Compound	Symmetry	System	Theory	Remark	Result	observed
EuCuO2	R-3m	-	PET-OMat-S (machine-learned potential)	-	V/N 16.9 Å³ per atom	volume = 16.23 Å³/atom (diffraction)
AuSn	-	(10-10) film, about 8 Å thick, with Cu for the outermost Sn	revPBE	-	density of electronic states g(E) within roughly 0.2 eV on either side of the Fermi level 0.298 states/eV per atom	-
orthorhombic KRbS$_{3}$	#36	-	DFT (PBEsol)	-	average ε$_{∞}$ 4.212; n$_{avg}$ (long-wavelength limit, mean over directions) 2.052	-
Ga2Al3P2As3	Cm	-	DFT (PBEsol)	-	unit-cell parameter a 13.10 Å; lattice constant b 3.951 Å; c lattice constant 9.672 Å; theoretical density 3.868 g/cm3; mean nearest-neighbour (NN) spacing 2.392 Å; lattice angle β of the conventional cell 119.5 °	-
hexagonal Ge$_{3}$N$_{8}$Si$_{3}$	#174	C$_{N}$ center (next to 3 Si), 1 out of 16	mBJ	-	largest on-site spin moment 0.420 μB	-
monoclinic B$_{2}$LiNaO$_{4}$	#7	-	DFT (PBEsol)	doubtful	direction-averaged hole mass m$_{h}$ (harmonic mean) 3.369 mₑ	-
orthorhombic NiGe	Pnma	(001) surface, 8.8 Å film	DFT-LDA	-	work function 4.62 eV	-
cubic BiNb$_{6}$Sb	#200	-	DFT (PBE)	-	density of electronic states g(E) within roughly 0.4 eV on either side of the Fermi level 0.568 states/eV per atom	-